Calculated properties

MS2 predicts that CaSn2ZnSe4 (P4mm, No. 99) (pressurized to 2 GPa) has a DOS within ~0.2 eV of EF of 0.206 states/eV per atom.
DFT (PBE) predicts that LiScN2F2 (P2_1/c, No. 14) has a ΔEf of -2.05 eV atom⁻¹.
SCAN predicts that TiTaNbC3 (P-3m1) has a DOS within ~0.4 eV of EF of 0.298 states/eV per atom.
DFT (PBE) gives MgCdSn2O6 (R3) (+3% biaxial strain in the (0001) plane) a lattice constant a of 5.619 angstrom, a cell length c of 14.30 angstrom, a crystal density of 5.988 g/cm³, an average nearest-neighbour interatomic distance of 2.127 angstrom, a distance from oxygen to the closest atom in its first coordination shell of 2.104 angstrom and a longest O bond length in the first coordination shell of 2.266 angstrom.
PBE+D3(BJ) predicts that HfMoS4 (P-6m2) (-1% biaxial strain in the (0001) plane) has a V/N of 18.9 Å^3/atom.
DFT (LDA) predicts that ordered Ta0.5Nb0.5N (Pmm2, No. 25) has a DOS within ~0.2 eV of EF of 0.076 states/eV per atom, a Voigt–Reuss–Hill shear modulus of 249.7 GPa, an isotropic Young's modulus in the Voigt–Reuss–Hill (VRH) scheme of 610.4 GPa, a νH of 0.223, a longitudinal wave speed cL in a polycrystal of 7.658 km/s and a shear sound speed (polycrystalline) of 4.574 km/s.
HSE06@PBE gives tetragonal bismuth oxychloride (-1% [001] uniaxial strain) a calculated direct gap Eg,dir of 4.037 eV. Experiment gives unstrained BiOCl (P4/nmm) a smallest direct gap of 3.5 eV (298 K, optical absorption).
B3LYP predicts that LaCuS2 (P2_1/c, No. 14) (pressurized to 16 GPa) has a calculated direct gap Eg,dir of 2.298 eV.
DFT (r2SCAN) gives Ca2TiCrO6 (I4/mmm, No. 139) a net magnetization of 0.00 μB/atom.
DFT (r2SCAN) predicts that Pd2Cu2InSnBi2 (P3m1, No. 156) has a V/N of 20.7 Å^3/atom.
MACE-MPA-0 (machine-learned potential) predicts that CaCdAsI (P-6m2, No. 187) (remark: without LO-TO splitting) has a highest optical phonon frequency at Γ of 204 1/cm.
hybrid DFT (HSE06) predicts that NaYSe2 (R-3m, No. 166) has a calculated direct gap Eg,dir of 3.785 eV.
DFT (PBE) gives Li4Nd6Mn12Pd (Im-3m, No. 229) a V/N of 19.7 Å^3/atom.
DFT (LDA) gives Ba3Zr2Te7 (I4/mmm, No. 139) a DOS within ~0.4 eV of EF of 0.233 states/eV per atom.
DFT (r2SCAN) gives ordered Cd0.5Hg0.5Te (P3m1, No. 156) a lowest zone-center optical phonon frequency (negative if imaginary) of 22.16 1/cm.
MACE-MPA-0 (machine-learned potential) predicts that ordered Hf0.75Zr0.25N (Cmmm, No. 65) (-1.5% (001) biaxial strain) has a strain energy of 7.952 meV/atom and an average in-plane stress (σxx + σyy)/2 (tensile > 0) of -7.420 GPa.
DFT (r2SCAN) predicts that Sn2CSi5 (Cmm2, No. 35) (-1% [100] uniaxial strain) has a V/N of 20.4 Å^3/atom.
revPBE predicts that TiTaNbN3 (C2/m) (remark: doubtful: it includes the strain energy of another functional's geometry) has a total energy with respect to the Imm2-ordered phase of 2.017 meV/atom.
PET-OMat-S (machine-learned potential) predicts that FeTeSe (Pmn2_1, No. 31) (+0.75% [010] uniaxial strain) has a lowest zone-center optical phonon frequency (negative if imaginary) of 112.9 1/cm.
GLLB-SC gives a sheet of Hf3Se5Te (uniaxial ε = +1.6% along the shortest lattice translation) a calculated energy band gap of 1.13 eV.
DFT (r2SCAN) predicts that Li4In3FeO8 (C2/m, No. 12) has a net magnetization of 0.31 μB/atom.
LDA (VWN) predicts that TaPtS4 (P2/m, No. 10) (pressurized to 1.5 GPa) has a DOS within ~0.2 eV of EF of 0.538 states/eV per atom.
RPBE predicts that KMgSb (P4/nmm, No. 129) has a ΔEf of -0.58 eV atom⁻¹.
AM05 predicts that ordered Hf0.5Zr0.5O2 (R-3m, No. 166) (pressurized to 3 GPa) has a calculated direct gap Eg,dir of 3.629 eV.
DFT (PBE) gives ordered PbZr0.5Ti0.5O3 (P4mm, No. 99) a ΔEf of -2.46 eV atom⁻¹.
CHGNet 0.3.0 (machine-learned potential) predicts that B2 RuAl (Pm-3m) (+1.5% biaxial strain in the (001) plane) has a lowest zone-center optical phonon frequency (negative if imaginary) of 160.0 1/cm.
DFT (PBE) gives GaAlPSb (R3m) (+1% biaxial strain in the (0001) plane) a V/N of 25.5 Å^3/atom.
PET-OMAD-S+D3(BJ) (machine-learned potential) gives Rb2NaBiCl6 (P4/mmm) (-1% biaxial strain in the (001) plane) a V/N of 30.3 Å^3/atom.
PET-OMat-S (machine-learned potential) gives AuCrS2 (R-3m) a V/N of 19.4 Å^3/atom. Measurements on AuCrS2 (R3m) find a volume of 18.78 Å³/atom (diffraction).
DFT (PBE) gives RuNbN2 (Pmm2, No. 25) (remark: doubtful: it includes the strain energy of another functional's geometry) a ΔEf of -0.24 eV atom⁻¹.
DFT (PBEsol) gives Ba2TiVS6 (P-3m1, No. 164) a ΔEf of -1.58 eV atom⁻¹.
DFT (PBE) gives NbC (P-6m2) a DOS within ~0.2 eV of EF of 0.822 states/eV per atom and a mean magnitude of the group velocity on the Fermi surface of 3.637 10⁵ m/s.